Simulation summary

We ran HISS on Cl-site Se in Cs2NaIrCl6 in P-3m1 (1 in 18) (remark: doubtful) and found that its calculated maximum gap around the Fermi energy is 1.966 eV.
When a neutral Cd vacancy (next to 4 Te) in Cd6STe5 in C222 (24-atom cell) is calculated with mBEEF (remark: doubtful: the moment doesn't fit the electron count, so bands are partly filled on this k-mesh), the calculated maximum gap around the Fermi energy is 1.099 eV and the calculated HOMO-LUMO energy gap ΔEHL is 0.000 eV.
When Ru substituting for Ge (site 5 of 6) in GeS2 in Pc (1 in 12) is calculated with r2SCAN, the calculated maximum gap around the Fermi energy is 1.034 eV and the calculated HOMO-LUMO energy gap ΔEHL is 1.034 eV. In experiments on undoped GeS2 (amorphous), the optical gap is 3.07 eV (298 K, Tauc gap).
When Ga-site As in spinel zinc gallate in Fd-3m (1 in 8) is calculated with GW (G0W0 from r2SCAN), the calculated maximum gap around the Fermi energy is 2.268 eV and the calculated HOMO-LUMO energy gap ΔEHL is 2.268 eV.
We ran r2SCAN on Ga3Al5PAs7 in Pm and found that its calculated maximum gap around the Fermi energy is 1.681 eV and its calculated HOMO-LUMO energy gap ΔEHL is 1.681 eV.
When a neutral Ge interstitial in Fr2GeAs2 in C2/c (30-atom cell) is calculated with HSE06, the calculated maximum gap around the Fermi energy is 0.932 eV and the calculated HOMO-LUMO energy gap ΔEHL is 0.932 eV.
When O-site N in AcOH in F-43m (1 in 8) is calculated with B3LYP, the calculated maximum gap around the Fermi energy is 2.957 eV, the calculated HOMO-LUMO energy gap ΔEHL is 1.589 eV, the net spin magnetic moment per cell is 1 Bohr magnetons and the maximum local spin moment is 0.562 Bohr magnetons.
When Fe substituting for In (site 1 of 8) in In2PAs in Cm (1 in 16) is calculated with HSE06 (remark: doubtful), the calculated maximum gap around the Fermi energy is 0.551 eV.
When Li-site Ag (site 1 of 3) in Li3NpO4 in Fmmm (1 in 12) is calculated with HISS (remark: doubtful), the calculated maximum gap around the Fermi energy is 4.014 eV.
When P substituting for Mg (site 1 of 2) in beta-MgMoO4 in C2/m (12.5% P) is calculated with HSE06, the calculated maximum gap around the Fermi energy is 1.951 eV, the calculated HOMO-LUMO energy gap ΔEHL is 1.951 eV and the net spin magnetic moment per cell is 1 Bohr magnetons. In the lab, undoped MgMoO4 (C2/m) shows a band gap of 4.97 eV (single crystal, optical absorption edge).
We ran LDA on a neutral Ge-on-Si antisite (site 4 of 7) in Sn2Ge3Si7 in Pm (24-atom cell) and found that its calculated maximum gap around the Fermi energy is 0.282 eV and its calculated HOMO-LUMO energy gap ΔEHL is 0.282 eV.
When Mg2HfO4 in Fd-3m is calculated with HSE06, the calculated maximum gap around the Fermi energy is 6.236 eV and the calculated HOMO-LUMO energy gap ΔEHL is 6.236 eV.
When In-site Zn (next to 4 Po) in AgIn2Po3At in P1 (1 in 8) is calculated with HSE06, the calculated maximum gap around the Fermi energy is 0.331 eV and the calculated HOMO-LUMO energy gap ΔEHL is 0.000 eV.
We ran HSE06 on Sb substituting for Se (next to 6 Ge) in SnGe5Se3Te3 in Cm (1 in 9) and found that its calculated maximum gap around the Fermi energy is 0.502 eV and its calculated HOMO-LUMO energy gap ΔEHL is 0.000 eV.
We ran PBEsol on a neutral Li interstitial defect in Al3P2As in Pm (48-atom cell) and found that its calculated maximum gap around the Fermi energy is 1.141 eV and its calculated HOMO-LUMO energy gap ΔEHL is 0.000 eV.
We ran PBE0 on Li-site Zn in Li2CrF6 in P4_2/mnm (1 in 8) (remark: doubtful) and found that its calculated maximum gap around the Fermi energy is 2.353 eV.
When Ge-site Ni in Bi2Ge3O9 in P6_3/m (1 in 6) is calculated with GW (G0W0 from r2SCAN) (remark: doubtful), the calculated maximum gap around the Fermi energy is 1.521 eV and the calculated HOMO-LUMO energy gap ΔEHL is 1.521 eV.
When Sb-site Sn in Ga3PAsSb in P2_1 (1 in 8) is calculated with EV93, the calculated maximum gap around the Fermi energy is 0.442 eV and the calculated HOMO-LUMO energy gap ΔEHL is 0.000 eV.
We ran CAM-B3LYP on Br-site Se (2-fold site) in RbLaTl2Br6 in R3 (8.33% Se) (remark: doubtful) and found that its calculated maximum gap around the Fermi energy is 4.304 eV.
We ran HSE06 on I-site Te in Cu2HgBr3I in P1 (1 in 5) (remark: doubtful) and found that its calculated maximum gap around the Fermi energy is 0.931 eV.
When As-site S (next to 3 Ga and 1 In) in InGa2PAs2 in Cm (1 in 12) is calculated with HSE06, the calculated maximum gap around the Fermi energy is 0.969 eV and the calculated HOMO-LUMO energy gap ΔEHL is 0.000 eV.
We ran HSE06 on a neutral Rb vacancy (site 2 of 2) in Rb4KH5 in R-3m (40-atom cell) and found that its calculated maximum gap around the Fermi energy is 3.832 eV, its calculated HOMO-LUMO energy gap ΔEHL is 0.000 eV, its net spin magnetic moment per cell is 1 Bohr magnetons and its maximum local spin moment is 0.138 Bohr magnetons.
We ran B1WC on Te substituting for S (next to 3 Sn) in HfSn3S2Se6 in Pm (1 in 8) (remark: doubtful) and found that its calculated maximum gap around the Fermi energy is 0.444 eV and its calculated HOMO-LUMO energy gap ΔEHL is 0.444 eV.
When a neutral Li interstitial defect in TiSn3S6Se2 in R-3m (24-atom cell) is calculated with HSE06, the calculated maximum gap around the Fermi energy is 0.953 eV and the calculated HOMO-LUMO energy gap ΔEHL is 0.000 eV.
We ran r2SCAN+D3(BJ) on S-site Br in Ac2SH4 in R-3m (1 in 7) and found that its calculated maximum gap around the Fermi energy is 3.116 eV and its calculated HOMO-LUMO energy gap ΔEHL is 0.000 eV.
When Sr-site Ag in Ba2SrTeO6 in R-3 (1 in 4) is calculated with HSE06, the calculated maximum gap around the Fermi energy is 3.366 eV, the net spin magnetic moment per cell is 1 Bohr magnetons and the maximum local spin moment is 0.412 Bohr magnetons.
We ran HSE06 on lithium monophosphide in P2_1/c and found that its calculated maximum gap around the Fermi energy is 1.472 eV and its calculated HOMO-LUMO energy gap ΔEHL is 1.472 eV.
When N-site C in CaSnN2 in I-42d (1 in 16) is calculated with r2SCAN, the calculated maximum gap around the Fermi energy is 0.942 eV and the calculated HOMO-LUMO energy gap ΔEHL is 0.942 eV. Experiment gives undoped CaSnN2 (R-3m) a band gap of 2.3 eV (UV-vis diffuse reflectance).
When a neutral Si vacancy (site 1 of 2) in SnGeSi2O8 in P2 (24-atom cell) is calculated with RS-DDH (remark: doubtful), the calculated maximum gap around the Fermi energy is 2.575 eV.
When ZrVO4 in P2/c is calculated with r2SCAN, the calculated maximum gap around the Fermi energy is 1.472 eV and the calculated HOMO-LUMO energy gap ΔEHL is 0.290 eV.
When Ca-site Lu in a sheet of CaFAt (1 in 8) is calculated with HISS, the calculated maximum gap around the Fermi energy is 3.421 eV, the calculated HOMO-LUMO energy gap ΔEHL is 0.658 eV, the net spin magnetic moment per cell is 1 Bohr magnetons and the maximum local spin moment is 0.299 Bohr magnetons.
When Ag-site As in 3R-silver aluminate (1 in 7) is calculated with HSE06 (remark: doubtful: a hybrid seldom loses a moment, so this one has probably kept a false state from its start), the calculated maximum gap around the Fermi energy is 1.417 eV, the calculated HOMO-LUMO energy gap ΔEHL is 0.000 eV, the net spin magnetic moment per cell is 0.000 Bohr magnetons and the maximum local spin moment is 0.000 Bohr magnetons. In the lab, undoped AgAlO2 (R-3m) shows an optical gap of 3.6 eV (powder, diffuse reflectance).